According to SCAN+rVV10, BiSb<sub>3</sub>S<sub>6</sub> (space group Cm, monoclinic) has a theoretical E<sub>g</sub> of 0.82 eV.

According to MS-PBEl, CoNiAgIr (space group Pmm2, orthorhombic) has a theoretical E<sub>g</sub> of 0.00 eV.

According to r2SCAN+rVV10, Sr<sub>2</sub>GaTaO<sub>6</sub> (space group I4/m, tetragonal) (remark: doubtful: it includes the strain energy of another functional's geometry) has an E<sub>f</sub> of -3.15 eV per atom.

At the DFT-PBEsol level, AgAsF4 (space group P4/mmm) shows a theoretical E<sub>g</sub> of 1.33 eV.

At the DFT-PBEsol level, Fr<sub>2</sub>MnI<sub>2</sub>Cl<sub>4</sub> (space group I4/mmm, tetragonal) shows a largest on-site spin moment of 2.907 Bohr magnetons.

At the optB88-vdW level, AuSe (space group C2/m, monoclinic) shows an average volume per atom of 24.2 Å³/atom. Experimentally, it has a volume of 23.02 Å³/atom (diffraction).

At the DD-RSH-CAM level, InPO<sub>2</sub>S<sub>2</sub> (space group P1, triclinic) (cell parameters taken from GaPO<sub>2</sub>S<sub>2</sub>) shows a theoretical E<sub>g</sub> of 4.55 eV.

At the DFT-r2SCAN level, GaAl5P5As (space group Cm) (+1% biaxial strain in the (001) plane) shows a maximum first-shell As–neighbour separation r<sub>max</sub> of 2.449 angstrom and a strain along the (001) plane normal of -0.541 %.